tetragonal Mo1 Nb1 Ru6 [P4/mmm, no. 123] by PBE → volume 14.5 Å³/atom
tetragonal K1 Mn1 Sb1 [P4/nmm, no. 129] by PBE+U → volume 31.5 Å³/atom [observed: volume 29.00 Å³/atom (diffraction)]
tetragonal Fe1 Mn1 Ni5 Pd1 [P4/mmm, no. 123] by MACE-MPA-0 (machine-learned potential) → elastic constant C44 123.3 GPa, Poisson's ratio (Hill average) 0.280, longitudinal speed of sound in a polycrystal 5.876 km/s, transverse speed of sound in a polycrystal 3.247 km/s, elastic Debye temperature 470.5 K
SrWO4 [I41/amd] by HSE06@PBE → calculated band gap 6.32 eV
lanarkite-type dilead molybdate by PET-OMat-S (machine-learned potential) → volume 18.4 Å³/atom [observed: volume 17.19 Å³/atom (293 K, diffraction)]
monoclinic O6 Pb1 Sn1 Sr2 [C2/m, no. 12] by SevenNet-0+D3(BJ) (machine-learned potential) → volume 14.3 Å³/atom
cubic Mn1 Ni1 Sn1 V1 [F4̄3m, no. 216], at a pressure of 16 GPa by PBE → density of states within about 0.2 eV of the Fermi level 0.773 states/eV per atom, mean Fermi velocity 1.509 10⁵ m/s, spin polarisation near the Fermi level 23.98 %, largest spin moment on one atom 0.766 μB
wurtzite gallium arsenide, +3% biaxial strain in (0001), no Poisson relaxation by GFN1-xTB (tight binding) (remark: without LO-TO splitting) → highest zone-center phonon 198 cm-1 [observed: GaAs (P63mc): highest zone-centre phonon 267 cm⁻¹ (nanostructure, Raman scattering at room temperature)]
trigonal ordered Mg₀.₇₅Zn₀.₂₅S [P3m1, no. 156] by r²SCAN → formation energy -1.48 eV/atom
monoclinic FeOCl (iron oxychloride) [P2/c, no. 13] by LDA → volume 14.9 Å³/atom [observed: FeOCl (Pmmn): volume 16.47 Å³/atom (diffraction)]
tetragonal Cr1 Hf4 N5 [I4/m, no. 87] by LDA (remark: doubtful: it includes the strain energy of another functional's geometry) → formation energy -1.80 eV/atom
tetragonal Hf2 K1 La1 O6 [P4/mmm, no. 123] by r²SCAN → bulk modulus 183 GPa
trigonal Hg1 Mo1 N1 Sb1 [P3m1, no. 156] by MACE-MPA-0 (machine-learned potential) → volume 26.5 Å³/atom
monoclinic Cr3 N8 Nb2 Zr3 [Pm, no. 6], in the unit cell of Ti₃Nb₂Cr₃N₈ by HSE06 → largest spin moment on one atom 2.216 μB
rhombohedral AlBO₃ (aluminum orthoborate) [R3̄c, no. 167], in the unit cell of GaBO₃ by PBEsol (remark: without LO-TO splitting) → highest zone-center phonon 1178 cm-1
trigonal Al2 As1 In1 P2 [P3m1, no. 156] by PET-MAD-S 1.6 (machine-learned potential) → volume 23.0 Å³/atom